- silver telluride (Ag2Te) [#1]: r2SCAN+rVV10 E_f -0.1 eV atom⁻¹; vs measured: Ag2Te (P21/c): formation enthalpy -36 kJ/mol, or -0.124 eV/atom (298.15 K)
- Zr5Ge3O16 [C2]: r2SCAN meta-GGA E_f -3.0 eV atom⁻¹
- Ba3Th3MoSb2 [#189], (21-30) face: DFT (PBEsol) E_surf 0.6 J/m²
- CsCuThSeS2 [#63]: r2SCAN meta-GGA computed energy band gap 2.1 eV
- GaAsO3 [#182]: r2SCAN+rVV10 volume 13 Å³/atom
- Li3NbO4 [C2/m]: r2SCAN meta-GGA magnetization M 0.0 μ_B/atom
- LaZn2AlSi [#44], (0 1 0) face: r2SCAN+rVV10 electron work function 3.8 eV
- Na3Pd13Si2 [#123], H in an interstitial position: r2SCAN meta-GGA E_b of one added H atom 0.61 eV, effective volume of one added hydrogen atom 2.1 Å3, net spin moment change of the simulation cell after inserting one hydrogen atom -0.76 μB
- AgIn15Sn16O56 [R-3]: r2SCAN meta-GGA magnetization M 0.0 μ_B/atom
- Zn12Sn5Si7N24 [P1], (-111) surface: r2SCAN meta-GGA (remark: may be polar) E_surf 1.9 J/m²
- niobium pentoxide (Nb2O5) [#59]: HSE06 hybrid DFT computed energy band gap 3.9 eV; vs measured: Nb2O5 (phase not stated): band gap 3.4 eV (n-type)
- LiAgF6 [#163]: r2SCAN+rVV10 E_f -1.4 eV atom⁻¹
- CoNi [#51]: r2SCAN meta-GGA magnetization M 1.3 μ_B/atom; vs measured: CoNi (alloy, Fm-3m): saturation moment per atom 1.235 μB (magnetic induction)
- Y2Pd6B [Fm-3m]: r2SCAN meta-GGA magnetization M 0.0 μ_B/atom
- ScHfN2 [I41/amd]: r2SCAN meta-GGA magnetization M 0.0 μ_B/atom
- 2H-AuAlO2 [P63/mmc], interstitial H: r2SCAN+rVV10, against HSE06's band edges E_f(H_i⁺, E_F = E_VBM) 0.98 eV